When tetragonal CuGa2PSe2 (I-4m2) is calculated with DFT-LDA, the ΔHf is -0.45 eV/atom. When tetragonal MoSn2O6 (P42/mnm) is calculated with LAK (remark: doubtful: it includes the strain energy of another functional's geometry), the ΔHf is -2.07 eV/atom. We ran DFT-LDA on monoclinic ScZr5 (Cm) (remark: doubtful: it includes the strain energy of another functional's geometry) and found that its ΔHf is 0.02 eV/atom. We ran r²SCAN on monoclinic Mg6S3SeTe2 (Cm) (remark: doubtful: it includes the strain energy of another functional's geometry) and found that its ΔHf is -1.38 eV/atom. When monoclinic Y5Pt4 (C2/m) is calculated with GGA-PBEsol, the ΔHf is -1.08 eV/atom. When rhombohedral SnZnSSe (R3m) is calculated with PET-MAD-S 1.6 (machine-learned potential), the ΔHf is -0.54 eV/atom. We ran HSE on cubic KSrHfNbO6 (F-43m) and found that its ΔHf is -3.11 eV/atom. We ran RPA@r2SCAN on rhombohedral CaSiF6 (R-3) and found that its ΔHf is -3.72 eV/atom. Measurements on CaSiF6 (tetragonal) find a formation enthalpy of -2824 kJ/mol, or -3.659 eV/atom (298.15 K). We ran SevenNet-l3i5 (machine-learned potential) on tetragonal Ce2CuO4 (I4/mmm) and found that its ΔHf is -2.69 eV/atom. When PbHgTe2 (C2/m) is calculated with WC, the ΔHf is -0.25 eV/atom. When ilmenite NiTiO3 is calculated with GGA-PBEsol (remark: not the ground state), the ΔHf is -2.13 eV/atom. Experiment gives it a formation enthalpy of -1202 kJ/mol (298 K, Kubaschewski's thermochemical tables). We ran BEEF-vdW on monoclinic MnPtSe4 (C2/m) (remark: doubtful: it relaxed to a cell whose proportions differ from the given one's by over 8%) and found that its ΔHf is -0.39 eV/atom. We ran PET-OMat-S (machine-learned potential) on SnGe2SeTe2 (Immm) and found that its ΔHf is -0.18 eV/atom. We ran RPA@r2SCAN on cubic Hf4BO3 (Pm-3m) and found that its ΔHf is -1.92 eV/atom. When AlB2-type ScB2 is calculated with MACE-MPA-0 (machine-learned potential), the ΔHf is -0.86 eV/atom. Measurements on it find a formation enthalpy of -1.061 eV/atom (AlB2 type, solution calorimetry). We ran PET-MAD-S 1.6 (machine-learned potential) on tetragonal TaNb6 (I4/mmm) and found that its ΔHf is 0.00 eV/atom.